## hexagonal ZrP in P63/mmc
r2SCAN results
phonon-limited resistivity at 300 K along the most conductive direction (r2SCAN, with any spin-orbit correction): 24.99 micro-ohm cm

## Rb3MgH5 in I4/mcm
the Bethe-Salpeter equation (on r2SCAN's bands) results
lowest singlet exciton binding energy from the Bethe–Salpeter equation: 0.694 eV
oscillator strength of the first bright exciton along its strongest polarization direction: 1.3 per nm³
total oscillator strength f_tot of the first bright exciton: 0.88 per nm³
E(first non-dark singlet) − E(S1): 18 meV
energy of the first bright exciton relative to the lowest singlet exciton: 18 meV

## Zn₂CdCaS₄ in I4̄2m
r2SCAN results
magnetic moment: 0.00 μB/atom

## TiLi₂Cl₆ in P3̄1m
G0W0 from r2SCAN results
G0W0 onset of fast impact ionisation for electrons: 7.3 eV
calculated Eg (G0W0, as used in the ionization rates): 4.45 eV
G0W0 onset energy for rapid impact ionization by hot holes: 13.7 eV
hot-electron lifetime 15 eV above the conduction band edge (G0W0): 0.89 fs

## C40 TaSi₂(0001) surface in P6₄22
r2SCAN+rVV10 results
specific surface energy: 2.77 J/m2

## NiYSi₂ in Cmcm
r2SCAN results
G: 73 GPa
Young's modulus: 184 GPa

## SnMg₂SiN₄ in I4̄2m
r2SCAN results
largest principal value of the r2SCAN BTE lattice thermal conductivity tensor at 300 K: 53.05 W/mK
r2SCAN isotope effect P = (κ_pure − κ_nat)/κ_nat on the lattice thermal conductivity at 300 K: 12.0 %

## AlCdAsSe in Pca2₁
r2SCAN results
low-frequency dielectric constant: 10.3

## Be₂Hf(101̄2) surface in P6/mmm
PBEsol results
work function φ: 4.01 eV

## Mn₂BaO₄ in P2₁/m
HSE06 results
ω_max(Γ) in HSE06 without LO-TO splitting: 659 cm^-1
integrated molar absorption coefficient of the strongest IR line at the HSE06 level: 2106 km/mol per formula unit
total IR intensity per unit volume (HSE06): 51.65 km/mol per Å³
HSE06 IR intensity ratio I_max/ΣI: 42 %
ν (strongest IR line, HSE06): 466 cm^-1

## IrCu in R-3m
r2SCAN results
remark: the magnetic order is undecided
magnetic moment: 0.15 μB/atom

## γ-CuTi in P4/nmm
r2SCAN results
average volume per atom: 14.2 Å³/atom
experimental value: volume = 14.22 Å³/atom (diffraction)

## Ga₄SrSe₇ in Pmn2₁
r2SCAN+rVV10 results
formation enthalpy: -0.96 eV/atom

## Ti2NbC3 in Immm
r2SCAN results
average volume per atom: 10.5 Å³/atom

## wurtzite-derived MoZn₃N₄
HSE06 results
magnetic moment: 0.00 μB/atom

## Zr3Al3N in Fd-3m
r2SCAN results
magnetic moment: 0.00 μB/atom

## SnSe in Pnma
strained cells' levels (r2SCAN, without spin-orbit coupling) results
conduction-band deformation potential: 4.4 eV

## K₃SbO₄(021) surface in P2/c
r2SCAN results
specific surface energy: 0.41 J/m2

## Ga₂SrSb₂O₇ in R32
HSE06 results
calculated energy band gap: 4.39 eV

## CdYCsSe₃(130) surface in Cmcm
r2SCAN+rVV10 results
specific surface energy: 0.44 J/m2

## Pt₂Se₃ in Pmmn
optB86b-vdW results
formation enthalpy: -0.18 eV/atom

## SnNi₂Y₂ in Immm
r2SCAN, from the Fermi surface results
average plasma frequency: 3.61 eV

## Co₃U₂Ge in P6₃/mmc
r2SCAN results
remark: the magnetic order is undecided
maximum atomic magnetic moment μ_max: 1.01 μB
magnetization: 0.00 T
modulus of the electron spin polarization P(EF): 0.00 %

## LiB₆C(010) surface in Amm2
r2SCAN results
VBM depth below vacuum: 3.89 eV

## Mn₃ReAs₄ in Pm
r2SCAN results
compression modulus: 92 GPa

## Na₂SiOS₂ in Cmc2₁
HSE06+D3 results
magnetic moment: 0.00 μB/atom

## AgS₂ in Pa3̄
r2SCAN+rVV10 results
magnetic moment: 0.00 μB/atom

## Ho₂O₂S(0001) surface in P3̄m1
r2SCAN+rVV10 results
specific surface energy: 1.33 J/m2

## Ti₄CN₃ in R3̄m
r2SCAN results
relative width of the superconducting gap distribution on the Fermi surface in r2SCAN, with any spin-orbit coupling correction: 44 %
r2SCAN London penetration depth λL in the clean limit, including any SOC correction: 39 nm
ξ_clean (r²SCAN, incl. spin-orbit coupling correction, if any): 94 nm
electron–phonon coupling constant times mean square phonon energy (r2SCAN, including any spin–orbit correction): 1184 meV²
α²F-weighted log-average phonon energy from r2SCAN, including any correction for SOC: 36.3 meV

## EuMoO4 in I41/a
r2SCANh results
maximum atomic magnetic moment μ_max: 6.71 μB
magnetization: 0.96 T
energy gain of the FM state over the most stable alternative spin configuration: 4 meV per magnetic atom

## RuSi2 in Cmce
Boltzmann equation in r2SCAN results
fraction of the phonon thermal conductivity carried by interband tunneling at 300 K (r2SCAN BTE): 2.38 %
lattice thermal conductivity anisotropy ratio κ_max/κ_min at 300 K (BTE, r2SCAN): 1.14
r2SCAN BTE phonon thermal conductivity κph in the direction of poorest heat conduction at 300 K: 18.79 W/mK
mean relative phonon linewidth at 300 K (r2SCAN): 0.4 %
mean κ_lat at T = 300 K obtained by solving the phonon Boltzmann equation with r2SCAN force constants: 19.93 W/mK

## Zn2InPN4 in Pmn21
HSE06 results
calculated energy band gap: 2.81 eV